Calculated properties

Experiment gives Ba2LaBiO6 (monoclinic double perovskite, C2/m) an optical gap of 1.77 eV (powder, diffuse reflectance). We ran HSE06 on barium lanthanum bismuth oxide (Ba$_{2}$LaBiO$_{6}$) (space group P2$_{1}$/c, no. 14) and found that its computed direct gap E$_{g}$^dir is 3.74 eV.

We ran HSE06 on ZrSi$_{2}$N$_{4}$ (space group P$\bar{3}$m1, no. 164) and found that its computed direct gap E$_{g}$^dir is 2.33 eV and its computed band gap in the presence of spin-orbit coupling is 1.93 eV.

When SrCa$_{2}$PSI (space group P3m1, no. 156) is calculated with r²SCANh, the computed direct gap E$_{g}$^dir is 2.42 eV, the crystal density is 3.37 g/cm^3 and the energy relative to competing phases is 69 meV atom⁻¹.

We ran HSE06 on lithium barium copper sulfide (LiBaCuS$_{2}$) (space group Fddd, no. 70) and found that its computed direct gap E$_{g}$^dir is 1.89 eV and its computed band gap in the presence of spin-orbit coupling is 1.89 eV.

When zinc indium tin nitride (ZnIn$_{2}$SnN$_{4}$) (space group Pc, no. 7) is calculated with HSE06, the computed direct gap E$_{g}$^dir is 1.01 eV and the computed band gap in the presence of spin-orbit coupling is 1.01 eV.

We ran HSE06 on lanthanum yttrium oxide (La$_{4}$Y$_{2}$O$_{9}$) (space group C2/m, no. 12) and found that its computed direct gap E$_{g}$^dir is 5.19 eV.

We ran HSE06 on KNaSbAsF$_{10}$ (space group P1, no. 1) and found that its computed direct gap E$_{g}$^dir is 4.79 eV and its computed band gap in the presence of spin-orbit coupling is 4.74 eV.

We ran HSE06 on Zn3TeSe2 (space group P3m1) and found that its computed direct gap E$_{g}$^dir is 1.42 eV and its computed band gap in the presence of spin-orbit coupling is 1.11 eV.

We ran HSE06 on potassium copper telluride (KCuTe) (space group P6$_{3}$/mmc, no. 194) and found that its computed direct gap E$_{g}$^dir is 1.66 eV.

In experiments on Cu2ZnSiTe4 (stannite, I-42m), the band gap is 1.47 eV (300 K, direct) and the density is 5.77 g/cm³ (300 K, X-ray). When Cu2ZnSiTe4 (space group Pc) is calculated with HSE06, the computed direct gap E$_{g}$^dir is 1.65 eV, the computed band gap in the presence of spin-orbit coupling is 1.26 eV, the crystal density is 5.63 g/cm^3 and the energy relative to competing phases is -10 meV atom⁻¹.

We ran r²SCAN+rVV10 on cadmium zinc indium selenide (CdZnIn$_{4}$Se$_{8}$) (space group F$\bar{4}$3m, no. 216) and found that its computed direct gap E$_{g}$^dir is 0.87 eV.

When Si$_{5}$O(AsO$_{4}$)$_{6}$ (space group R$\bar{3}$, no. 148) is calculated with HSE06, the computed direct gap E$_{g}$^dir is 5.86 eV.

We ran HSE06 on Hf$_{3}$GeO$_{8}$ (space group P$\bar{4}$3m, no. 215) and found that its computed direct gap E$_{g}$^dir is 6.15 eV and its computed band gap in the presence of spin-orbit coupling is 6.12 eV.

We ran HSE06 on Lu$_{2}$Ti$_{3}$O$_{7}$S$_{2}$ (space group P2$_{1}$/m, no. 11) and found that its computed direct gap E$_{g}$^dir is 1.87 eV, its computed band gap in the presence of spin-orbit coupling is 1.81 eV, its crystal density is 5.07 g/cm^3 and its energy relative to competing phases is 25 meV atom⁻¹.

We ran HSE06 on cubic double perovskite Ba$_{2}$YBiO$_{6}$ and found that its computed direct gap E$_{g}$^dir is 4.05 eV, its computed band gap in the presence of spin-orbit coupling is 4.09 eV, its crystal density is 7.04 g/cm^3 and its energy relative to competing phases is 7 meV atom⁻¹.

When BiTiRuO6 (space group P312) is calculated with HSE06, the computed direct gap E$_{g}$^dir is 1.35 eV.

We ran HSE06 on cobalt manganese sulfide (CoMnS$_{2}$) (space group I$\bar{4}$2d, no. 122) and found that its computed direct gap E$_{g}$^dir is 2.72 eV.

We ran HSE06 on SrAl$_{2}$Ge$_{2}$O$_{8}$ (space group P$\bar{3}$, no. 147) and found that its computed direct gap E$_{g}$^dir is 5.86 eV, its crystal density is 3.61 g/cm^3 and its energy relative to competing phases is -14 meV atom⁻¹.

When tristrontium silicate (Sr$_{3}$SiO$_{5}$) (space group P4/ncc, no. 130) is calculated with HSE06, the computed direct gap E$_{g}$^dir is 5.59 eV.

When calcium dialuminate (CaAl$_{4}$O$_{7}$) (space group C2/c, no. 15) is calculated with HSE06, the computed direct gap E$_{g}$^dir is 5.83 eV.

When Ba$_{4}$Zr$_{3}$O$_{8}$Se$_{2}$ (space group I4/mmm, no. 139) is calculated with HSE06, the computed direct gap E$_{g}$^dir is 2.50 eV.

When B$_{3}$PS$_{3}$ (space group C222$_{1}$, no. 20) is calculated with r2SCAN, the computed direct gap E$_{g}$^dir is 1.51 eV.

We ran HSE06+D3 on BaIn2SiS6 (space group P31) and found that its computed direct gap E$_{g}$^dir is 3.35 eV, its computed band gap in the presence of spin-orbit coupling is 3.35 eV, its crystal density is 4.05 g/cm^3 and its energy relative to competing phases is 23 meV atom⁻¹.

We ran HSE06 on thallium platinum sulfide (TlPt$_{2}$S$_{3}$) (space group P$\bar{3}$m1, no. 164) and found that its computed direct gap E$_{g}$^dir is 1.34 eV.

We ran HSE06 on lithium zinc zirconium nitride (Li$_{2}$ZnZr$_{2}$N$_{4}$) (space group P3m1, no. 156) and found that its computed direct gap E$_{g}$^dir is 2.58 eV, its computed band gap in the presence of spin-orbit coupling is 1.75 eV, its crystal density is 5.29 g/cm^3 and its energy relative to competing phases is 60 meV atom⁻¹.

When monazite-type neodymium arsenate is calculated with PBE0 (remark: 4f levels left out), the computed direct gap E$_{g}$^dir is 7.10 eV.

When silver copper zirconium telluride (AgCuZrTe$_{3}$) (space group C2/m, no. 12) is calculated with HSE06, the computed direct gap E$_{g}$^dir is 0.82 eV and the computed band gap in the presence of spin-orbit coupling is 0.53 eV.

When KVO3·H2O (space group Pna21) is calculated with r2SCAN, the computed direct gap E$_{g}$^dir is 3.52 eV.

Experiment gives (In0.25Ga0.75)2O3 (alloy) a band gap of 4.55 eV (PLD film). Experiment gives In0.5Ga1.5O3 (alloy, monoclinic beta-Ga2O3 type (dominant), C2/m) a band gap of 4.55 eV (film). When InGa3O6 (space group P-1) is calculated with HSE06, the computed direct gap E$_{g}$^dir is 3.78 eV and the computed band gap in the presence of spin-orbit coupling is 3.76 eV.

We ran HSE06 on thulium copper tungsten oxide (TmCuW$_{2}$O$_{8}$) (space group P2/c, no. 13) (remark: 4f levels left out) and found that its computed direct gap E$_{g}$^dir is 2.56 eV.

When barium orthotitanate (Ba$_{2}$TiO$_{4}$) (space group Pnma, no. 62) is calculated with HSE06, the computed direct gap E$_{g}$^dir is 3.72 eV and the computed band gap in the presence of spin-orbit coupling is 3.51 eV.

We ran HSE06 on Ba4Bi2Te (space group I-42d) and found that its computed direct gap E$_{g}$^dir is 1.45 eV and its computed band gap in the presence of spin-orbit coupling is 0.95 eV.